DFT results

compound & space group & case & functional & remark & result & observed \\
\hline
Nb3Al3C5 & P63/mmc & - & PBEsol & - & ρ 5.732 g cm⁻³; mean distance to the closest neighbouring atom 2.083 Å; length of lattice vector a 3.245 Å; unit-cell parameter c 26.67 Å; average distance from the Nb site to its 6 nearest neighbors 2.288 Å & - \\
pyrite-type TiO2 & Pa-3 & - & PBEsol & - & ρ 4.667 g cm⁻³; mean distance to the closest neighbouring atom 1.979 Å; length of lattice vector a 4.844 Å; average distance from the Ti site to its 6 nearest neighbors 1.979 Å & TiO2 (phase not stated): density = 4.24 g/cm³ (given as specific gravity) \\
La$_{2}$BiFeO$_{6}$ & R$\bar{3}$, rhombohedral & - & PBEsol & - & ρ 7.434 g cm⁻³; mean distance to the closest neighbouring atom 2.124 Å; length of lattice vector a 5.984 Å; unit-cell parameter c 13.80 Å; average distance from the Bi site to its 6 nearest neighbors 2.338 Å & - \\
TaGa & P4/mmm, tetragonal & - & PBEsol & - & ρ 12.84 g cm⁻³; mean distance to the closest neighbouring atom 2.818 Å; length of lattice vector a 2.818 Å; unit-cell parameter c 4.082 Å; average distance from the Ta site to its 12 nearest neighbors 2.841 Å & - \\
L12 Fe$_{3}$Ga & Pm$\bar{3}$m, cubic & under uniaxial strain of -1.5% in the [001] direction & PBEsol & - & ρ 8.433 g cm⁻³; mean distance to the closest neighbouring atom 2.538 Å; minimum distance from Ga to its nearest neighbors 2.538 Å; distance from gallium to the furthest atom in its first coordination sphere 2.565 Å; average strain perpendicular to the loading direction 0.693 % & - \\
Rb5PH2 & P4/mmm & - & PBE+D3(BJ) & - & ρ 2.611 g cm⁻³; mean distance to the closest neighbouring atom 2.913 Å; length of lattice vector a 5.580 Å; average distance from the Rb site to its 2 nearest neighbors 2.825 Å & - \\
Heusler Co$_{2}$FeGa & - & - & PBEsol & - & ρ 9.029 g cm⁻³; mean distance to the closest neighbouring atom 2.441 Å; length of lattice vector a 5.637 Å; average distance from the Fe site to its 8 nearest neighbors 2.441 Å & a = 5.737 Å \\
CdZnS$_{2}$ & P3m1, trigonal & P3m1-type order, 38% pairs of dissimilar atoms & PBEsol & - & ρ 4.579 g cm⁻³; mean distance to the closest neighbouring atom 2.382 Å; length of lattice vector a 3.938 Å; unit-cell parameter c 26.14 Å & - \\
A15 Nb$_{3}$Al & Pm$\bar{3}$n, cubic & under uniaxial strain of +0.5% in the [110] direction & PBE & doubtful: the cells may differ in a second way, such as a distortion that only some of them made, so their differences needn't come from the stated change & ρ 7.262 g cm⁻³; mean distance to the closest neighbouring atom 2.660 Å; minimum distance from Nb to its nearest neighbors 2.583 Å; distance from niobium to the furthest atom in its first coordination sphere 3.230 Å; average strain perpendicular to the loading direction -0.326 % & unstrained Nb3Al (Pm-3n): density = 7.272 g/cm³ (X-ray) \\
TiMoCr2C2 & P4mm & - & PBEsol & - & ρ 7.073 g cm⁻³; mean distance to the closest neighbouring atom 1.972 Å; length of lattice vector a 3.021 Å; unit-cell parameter c 6.994 Å; average distance from the Mo site to its 5 nearest neighbors 2.128 Å & - \\
cubic Laves phase TaCo$_{2}$ & - & - & PBE & - & ρ 13.01 g cm⁻³; mean distance to the closest neighbouring atom 2.517 Å; length of lattice vector a 6.733 Å; average distance from the Co site to its 6 nearest neighbors 2.380 Å & a = 6.72 Å (MgCu2 type (C15)); TaCo2 (α, MgZn2 type, P63/mmc): density = 12.73 g/cm³ (X-ray density, X-ray diffraction) \\
GaSb & - & (110) plane strained biaxially by -0.75% & PBE & - & ρ 5.357 g cm⁻³; mean distance to the closest neighbouring atom 2.677 Å; minimum distance from Ga to its nearest neighbors 2.677 Å; distance from gallium to the furthest atom in its first coordination sphere 2.686 Å; lattice strain Δd/d$_{0}$ of the (110) planes 0.424 % & unstrained GaSb (F-43m): density = 5.619 g/cm³ (single crystal, 293 K) \\
rocksalt NbC & - & (001) plane strained biaxially by +0.75% & PBE & - & ρ 7.675 g cm⁻³; mean distance to the closest neighbouring atom 2.232 Å; minimum distance from Nb to its nearest neighbors 2.232 Å; distance from niobium to the furthest atom in its first coordination sphere 2.255 Å; lattice strain Δd/d$_{0}$ of the (001) planes -0.264 % & unstrained NbC (Fm-3m): density = 7.7 g/cm³ \\
GeGa$_{2}$S$_{4}$ & R$\bar{3}$m, rhombohedral & - & rev-vdW-DF2 & - & ρ 4.206 g cm⁻³; mean distance to the closest neighbouring atom 2.479 Å; length of lattice vector a 3.620 Å; unit-cell parameter c 35.51 Å; mean distance between the S site and its first-shell neighbors 2.564 Å & - \\
InGa$_{2}$P$_{3}$ & P6$_{3}$mc, hexagonal & - & PBE & - & ρ 4.239 g cm⁻³; mean distance to the closest neighbouring atom 2.416 Å; length of lattice vector a 3.985 Å; unit-cell parameter c 19.78 Å; average distance from the P site to its 4 nearest neighbors 2.453 Å & - \\
bcc Ta & - & (110) plane strained biaxially by +3% & r²SCAN & - & ρ 16.18 g cm⁻³; mean distance to the closest neighbouring atom 2.832 Å; minimum distance from Ta to its nearest neighbors 2.832 Å; distance from tantalum to the furthest atom in its first coordination sphere 2.951 Å; lattice strain Δd/d$_{0}$ of the (110) planes -3.295 % & unstrained Ta (Im-3m): density = 16.6 g/cm³ (bulk) \\